Simulation summary

KGaH2 (space group Pnma), H vacancy by r²SCAN, against HSE06's band edges → depth of the donor charge transition level from the CBM 2.24 eV, acceptor level position above Ev 1.18 eV, depth ΔE of the deepest defect level from the closer of Ec and Ev 1.12 eV
LaY2Al4 (space group Immm, orthorhombic) by DFT (r2SCAN) → enthalpy of formation -0.48 eV/atom
V4Cr8B16H (space group Cmm2, orthorhombic), ISPIN = 1 by DFT (r2SCAN) → D_calc 5.82 g/cm³, E_coh per atom 5.61 eV/atom, total density of states (TDOS) at EF 0.602 per eV per atom
Ba2AuO2I (space group C2/m, monoclinic), (001) facet by r²SCAN+rVV10 → ionisation energy 4.92 eV
BaPb(BO3)2 (space group R-3, rhombohedral) by a calculation of effective masses (r²SCAN on HSE06+D3's structure, without spin-orbit coupling) → smallest principal effective mass of holes 3.23 m_e, largest principal effective mass of holes 6.61 m_e, separation ΔE between the top valence band and the next lower band at the hole band edge 0.47 eV, minimum energy separation to the next conduction band for states near the CBM 3.62 eV, smallest energy separation to the next band among states near the valence band maximum 0.14 eV
CaBi2 (space group Cmcm), (111) surface by DFT (PBE) → work function Φ 3.53 eV
Zr2Ru3Sb2 (space group R3m, rhombohedral), ISPIN = 1 by r²SCAN+rVV10 → enthalpy of formation -0.70 eV/atom
Sc2HCl (space group P3m1, trigonal), face: (0 0 1) by BEEF-vdW, with faces that a learned potential relaxed and DFT didn't → formation energy of a 5 nm nanoparticle from MLIP-relaxed slabs (no DFT relaxation) -0.826 eV/atom
ScZnPO (space group R-3m, rhombohedral) by DFT (r2SCAN) → V/N 14.7 Å3/atom
ottemannite ditin trisulfide (space group Pnma, orthorhombic), (001) facet by r²SCAN+rVV10 → ionisation energy 5.47 eV [experimental value: Sn2S3 (Pnma): ionisation energy 4.66 eV (single crystal, XPS valence band edge and secondary electron cutoff)]
BaY2In3 (space group P4/mmm), (110) surface by DFT (PBE) → surface formation energy 0.65 J/m2
RbBa3(N3)Te3 (space group P2/m, monoclinic) by DFT (r2SCAN) → net spin moment 0.00 μB/atom